Computed values

r2SCAN meta-GGA run on MnP-type platinum silicide finished: computed bandgap energy = 0.00 eV [measured: band gap = 0 eV (B31, a metal, no gap)]
GGA-PBE run on ZrC in Fm-3m, on the lattice of TaC finished: computed bandgap energy = 0.00 eV
r2SCAN meta-GGA run on C15 CaNi2 in Fd-3m, on the lattice of YNi2 finished: computed bandgap energy = 0.00 eV [measured: unstrained CaNi2 (Fd-3m): band gap = 0 eV (a metal, no gap)]
GGA-PBEsol run on AgScSe2 in P-3m1, No. 164, +0.75% biaxial strain parallel to (0001) finished: computed bandgap energy = 0.45 eV
WC run on AuAgMg2Sb2 in P-4m2, No. 115 finished: computed bandgap energy = 0.00 eV
HSE03 run on ordered Sc0.5Al0.5N in P4/nmm, No. 129, +1.6% biaxial strain parallel to (001) finished: computed bandgap energy = 1.06 eV
r2SCAN meta-GGA run on AuPd2In in P-3m1 finished: computed bandgap energy = 0.00 eV
GGA-PBE run on zincite (zinc oxide), (0001) biaxial strain, ε_∥ = +2.25%, ε_⊥ = 0 finished: computed bandgap energy = 0.67 eV [measured: unstrained ZnO (wurtzite, P63mc): band gap = 3.2 eV]
GW (G₀W₀@PBE) run on magnesium sulfide (MgS) in Fm-3m, No. 225, lattice fixed to that of MgSe finished: computed bandgap energy = 3.82 eV
HSE06@PBE run on hexagonal lanthanum oxysulfide in P-3m1, No. 164, under 2 GPa finished: computed bandgap energy = 4.46 eV
HSEsol run on FeSi-type OsSi in P213 finished: computed bandgap energy = 1.13 eV [measured: band gap = 0.34 eV (cubic FeSi type, 300 K)]
HSE06@PBE run on AlB2N2P in I-4m2, No. 119, +1.2% biaxial strain parallel to (001) finished: computed bandgap energy = 1.95 eV
vdW-DF2 run on GaInN2 in R-3m finished: computed bandgap energy = 0.00 eV [measured: In0.5Ga0.5N (alloy, wurtzite, P63mc): band gap = 1.75 eV (film, 295 K, optical absorption)]
GW (G₀W₀@PBE) run on Li2MgO2 in P-3m1, No. 164 finished: computed bandgap energy = 7.73 eV
HSE06@PBE run on B1 rubidium chloride finished: computed bandgap energy = 6.33 eV [measured: band gap = 8.29 eV]
BLYP run on HgY in Pm-3m, No. 221 finished: computed bandgap energy = 0.00 eV
HSE06@PBE run on ZnBeS2 in P3m1, No. 156, (0001) biaxial strain, ε_∥ = +3%, ε_⊥ = 0 finished: computed bandgap energy = 4.32 eV
PBE0 run on ordered Si0.5Sn0.5 in P63mc, No. 186, +2.25% biaxial strain parallel to (0001) finished: computed bandgap energy = 1.11 eV
DFT-LDA run on LuRbS2 in R-3m, No. 166 finished: computed bandgap energy = 1.98 eV [measured: LuRbS2 (R-3m): band gap = 4.0 eV (doped, band edge in photoluminescence excitation)]
HSE06@PBE run on B1 barium selenide, +1% biaxial strain parallel to (001) finished: computed bandgap energy = 2.71 eV [measured: unstrained BaSe (Fm-3m): band gap = 3.6 eV]
GW (G₀W₀@PBE) run on inverse perovskite potassium auride oxide finished: computed bandgap energy = 0.83 eV
B3LYP run on Zn2MgO3 in I-4m2, No. 119, +1.5% [001] uniaxial strain finished: computed bandgap energy = 3.57 eV [measured: Zn2MgO3 (alloy, P63mc): band gap = 3.99 eV (film, optical transmission)]
r2SCAN meta-GGA run on CrB-type ScSi in Cmcm finished: computed bandgap energy = 0.00 eV [measured: band gap = 0 eV (metallic, no gap)]
HSE06 hybrid DFT run on rocksalt lithium bromide, under 15 GPa finished: computed bandgap energy = 6.88 eV [measured: LiBr (NaCl structure, Fm-3m) at ambient pressure: band gap = 7.6 eV]
DFT-LDA run on ordered Rb0.25Na0.75Br in Pm-3m, No. 221 finished: computed bandgap energy = 3.54 eV
GGA-PBEsol run on ordered HfSi0.75Ge0.25S in I-42m, No. 121 finished: computed bandgap energy = 0.00 eV
GGA-PBEsol run on ordered In0.5Al0.5N in P3m1, No. 156 finished: computed bandgap energy = 0.93 eV [measured: In0.5Al0.5N (alloy, wurtzite, P63mc): optical gap = 2.56 eV (film, sputtered on sapphire, degenerate n-type 10^20-10^21 cm-3, Burstein-Moss shifted)]
r²SCAN+rVV10 run on CaCS3 in R-3c, No. 167 finished: computed bandgap energy = 1.63 eV
GW (G₀W₀@PBE) run on YBi2O4Cl in P4/mmm finished: computed bandgap energy = 2.17 eV [measured: band gap = 2.5 eV (powder, diffuse reflectance)]
PBE0@PBE run on silicon carbide (SiC) in P3m1, No. 156, (0001) biaxial strain, ε_∥ = +1.5%, ε_⊥ = 0 finished: computed bandgap energy = 2.22 eV [measured: unstrained SiC (6H, P63mc): band gap = 2.9 eV (300 K, indirect)]
LAK run on FeAs2 in Pnnm, at 20 GPa finished: computed bandgap energy = 0.75 eV [measured: FeAs2 (marcasite, Pnnm) at ambient pressure: band gap = 0.2 eV]
r2SCAN meta-GGA run on TiTa2C3 in I4/mmm, No. 139 finished: computed bandgap energy = 0.00 eV